Calculated properties

| crystal | symmetry | system | method | remark | result | expt. |
|---|---|---|---|---|---|---|
| NbNi9Al2 | No. 123 | uniaxial strain ε = +0.75% along [100] | DFT (PBEsol) | doubtful | density of states within about 0.4 eV of the Fermi level 0.501 states/eV per atom | - |
| Ta3Al3C5 | No. 194 | - | PW91 | - | density of states within about 0.4 eV of the Fermi level 0.261 states/eV per atom | - |
| Pb2MnCdO4 | No. 123 | - | DFT (PBE) | - | density of states within about 0.4 eV of the Fermi level 0.122 states/eV per atom; largest spin moment on one atom 2.620 μB | - |
| Pd2Ni6GeSi7 | Pm | -2.25% uniaxial strain along [010] | DFT (PBEsol) | - | density of states within about 0.4 eV of the Fermi level 0.294 states/eV per atom; uniaxial stress, positive in tension -1.014 GPa | - |
| IrIn6Si2O8 | No. 225 | (001) in-plane biaxial strain of -1.2% | DFT (PBE) | doubtful | density of states within about 0.4 eV of the Fermi level 0.140 states/eV per atom | - |
| MoReS3Se | No. 156 | - | TPSS | - | density of states within about 0.4 eV of the Fermi level 0.427 states/eV per atom; spin polarisation near the Fermi level 9.15 %; largest spin moment on one atom 0.357 μB | - |
| Ge4Si5C3 | P3m1 | at 4 GPa | PBE+D3(BJ) | doubtful | density of states within about 0.4 eV of the Fermi level 0.159 states/eV per atom | - |
| hausmannite (Mn3O4) | - | (100) in-plane biaxial strain of +1% | DFT (PBEsol) | not the ground state | density of states within about 0.4 eV of the Fermi level 0.256 states/eV per atom; spin polarisation near the Fermi level 45.61 %; largest spin moment on one atom 3.800 μB; energy relative to the unstrained cell 1.469 meV/atom; mean in-plane stress, positive in tension 2.291 GPa | Mn3O4 (I41/amd): ordered moment 4.2 μB (give or take 0.1, for Mn²⁺ on the tetrahedral site, the largest, at 10 K, by neutron diffraction, on a powder of the natural mineral) |
| TaNb5N6 | No. 187 | (0001) in-plane biaxial strain of +2.4% | r2SCAN meta-GGA | - | density of states within about 0.4 eV of the Fermi level 0.213 states/eV per atom | - |
| HfZr2NbO8 | No. 115 | - | optB88-vdW | doubtful | density of states within about 0.4 eV of the Fermi level 0.253 states/eV per atom | - |
| Li2Cd5 | No. 127 | in the Li2Sn5 lattice | DFT (PBEsol) | doubtful | density of states within about 0.4 eV of the Fermi level 0.345 states/eV per atom | - |
| YBa2Cu3O7 | Pmmm | - | rSCAN | doubtful | density of states within about 0.4 eV of the Fermi level 0.264 states/eV per atom | - |